Computed values

Zr4InC2S [P-6m2] | DFT-r2SCAN | lattice constant a 3.394 Å | lattice constant c 13.60 Å
2H-tungsten diselenide [P63/mmc], point defect Ni_W, 1-in-18 replacement | r2SCAN+D3(BJ) | lattice constant a 3.306 Å | lattice constant c 13.02 Å | mean distance from the doped site to its 6 nearest neighbours 2.510 Å | change in volume per atom 0.158 %
Ge2Bi2Te5 [R3m], Zn substituting for Bi (site 2 of 2), 1 in 8 | r2SCAN+rVV10 | lattice constant a 4.234 Å | lattice constant c 54.29 Å | mean distance from the doped site to its 6 nearest neighbours 3.279 Å | change in volume per atom -1.352 %
As8Se3 [R-3m], Cl substituting for Se (6-fold site), 1 in 12 | rVV10 | lattice constant a 3.861 Å | lattice constant c 61.42 Å | mean distance from the doped site to its 6 nearest neighbours 2.929 Å | change in volume per atom 0.463 %
Ba4CaInAl5 [P-6m2], Si substituting for Al (4-fold site), 1 in 20 | DFT-r2SCAN | lattice constant a 6.034 Å | lattice constant c 10.91 Å | mean distance from the doped site to its 4 nearest neighbours 2.616 Å | change in volume per atom -0.004 %
stannite-type Cu2CdGeTe4, point defect Cr_Cu, 1-in-8 replacement | DFT-r2SCAN | lattice constant a 6.212 Å | lattice constant c 12.07 Å | mean distance from the doped site to its 4 nearest neighbours 2.705 Å | change in volume per atom 1.580 %
lithium hexafluorotitanate (Li2TiF6) [P-31m] | DFT-PBEsol | lattice constant a 4.876 Å | lattice constant c 4.429 Å | density 3.200 g/cm³ | mean distance to the nearest neighbour 1.911 Å | mean distance from Li to its 6 nearest neighbours 2.016 Å; vs lab value: a = 4.88, c = 4.55 Å (Li2ZrF6 type, high-pressure phase)
AlB2-type magnesium diboride, point defect P_B, 1-in-48 replacement | DFT-r2SCAN | lattice constant a 3.082 Å | lattice constant c 3.527 Å | mean distance from the doped site to its 3 nearest neighbours 1.913 Å | change in volume per atom 1.373 %
Ba2RuO2Se2 [C2/m], point defect As_Se, doped with 25% arsenic | DFT-r2SCAN | lattice constant a 12.23 Å | lattice constant b 4.101 Å | lattice constant c 7.300 Å | change in volume per atom 1.718 %
ordered NbWS2.5Se1.5 [Cm] | r2SCAN+rVV10 | lattice constant a 25.78 Å | lattice constant b 3.304 Å | lattice constant c 5.721 Å
ScTiMn4 [F-43m], point defect Hf_Sc, 1-in-4 replacement | DFT-r2SCAN (remark: doubtful) | lattice constant a 6.881 Å | mean distance from the doped site to its 16 nearest neighbours 2.886 Å | change in volume per atom 0.209 %
Hf3PtSe8 [P-3m1] | r2SCAN+D3(BJ) | lattice constant a 3.738 Å | lattice constant c 24.11 Å
KTlSe2 [I4/mcm], point defect Hg_Tl, 1-in-8 replacement | DFT-r2SCAN | lattice constant a 8.093 Å | lattice constant c 7.184 Å | mean distance from the doped site to its 4 nearest neighbours 2.706 Å | change in volume per atom -0.544 %
TaNb2N3 [Imm2], point defect O_N (site 4 of 4), 1-in-12 replacement | DFT-r2SCAN | lattice constant a 2.946 Å | lattice constant b 17.31 Å | lattice constant c 5.104 Å | mean distance from the doped site to its 6 nearest neighbours 2.251 Å | change in volume per atom 0.136 %
NbAu2 [P6/mmm], point defect Re_Au, doped with 5.56% rhenium | DFT-r2SCAN | lattice constant a 4.643 Å | lattice constant c 2.761 Å | mean distance from the doped site to its 11 nearest neighbours 2.823 Å | change in volume per atom -0.141 %
CuSbSe [P213], As substituting for Sb, 1 in 8 | DFT-r2SCAN | lattice constant a 6.273 Å | mean distance from the doped site to its 4 nearest neighbours 2.493 Å | change in volume per atom -1.473 %
Mg2TaN3 [C2/c] | DFT-r2SCAN | lattice constant a 9.464 Å | lattice constant b 6.158 Å | lattice constant c 5.682 Å
BaAu2Ga2 [I4/mmm] | DFT-r2SCAN | lattice constant a 4.572 Å | lattice constant c 11.10 Å
CrIr4 [I4/m] | DFT-r2SCAN | lattice constant a 6.008 Å | lattice constant c 3.787 Å | density 19.94 g/cm³ | mean distance to the nearest neighbour 2.644 Å | shortest distance between two atoms 2.639 Å
ordered Cd0.5Zn0.5O [I-42d] | DFT-r2SCAN | lattice constant a 4.870 Å | lattice constant c 9.326 Å
Ge7S2Se2Te3 [Cm] | DFT-r2SCAN | lattice constant a 7.703 Å | lattice constant b 4.009 Å | lattice constant c 22.99 Å
A15 Ta3Sn, point defect Mg_Sn, 1-in-8 replacement | DFT-r2SCAN | lattice constant a 5.291 Å | mean distance from the doped site to its 12 nearest neighbours 2.946 Å | change in volume per atom -0.154 %
ordered Ta1.75Nb0.25N [P3m1] | DFT-r2SCAN | lattice constant a 3.085 Å | lattice constant c 19.50 Å
Ag8Cu, (001) film, about 11 Å thick ({311} on the underlying cubic axes) | DFT-PBEsol | lattice constant a 2.869 Å | lattice constant b 9.432 Å | mean distance to the nearest neighbour 2.732 Å | height between the outermost atoms 9.233 Å
kesterite Cu2ZnGeS4 [I-4], Sn substituting for Zn, 1 in 5 | DFT-r2SCAN | lattice constant a 5.332 Å | lattice constant c 10.73 Å | mean distance from the doped site to its 4 nearest neighbours 2.714 Å | change in volume per atom 2.861 %
CrB-type YSi [Cmcm] | DFT-r2SCAN | lattice constant a 4.288 Å | lattice constant b 10.56 Å | lattice constant c 3.839 Å; vs lab value: a = 4.251, b = 10.526, c = 3.826 Å (on the paper's own axes)
ZnIn5Te8 [C2] | DFT-r2SCAN | lattice constant a 8.967 Å | lattice constant b 12.60 Å | lattice constant c 8.952 Å
B2 TiRu [Pm-3m], point defect Mg_Ru, 1-in-16 replacement | DFT-r2SCAN | lattice constant a 3.077 Å | mean distance from the doped site to its 8 nearest neighbours 2.716 Å | change in volume per atom 1.019 %
inverse Heusler Mn2CoGa [F-43m], Re substituting for Mn (next to 4 Co and 4 Mn), 1 in 16 | DFT-PBEsol (remark: doubtful) | lattice constant a 5.679 Å | mean distance from the doped site to its 8 nearest neighbours 2.476 Å | change in volume per atom 0.839 %
Cd5InHg2Zn4S12 [P3m1], far pair | DFT-r2SCAN | lattice constant a 8.084 Å | lattice constant c 20.19 Å | shortest distance between the two In atoms 7.067 Å
MgScPtCu [F-43m] | DFT-r2SCAN | lattice constant a 6.391 Å
Ti2Co3Ni4Al5 [P4mm] | DFT-r2SCAN | lattice constant a 2.816 Å | lattice constant c 21.15 Å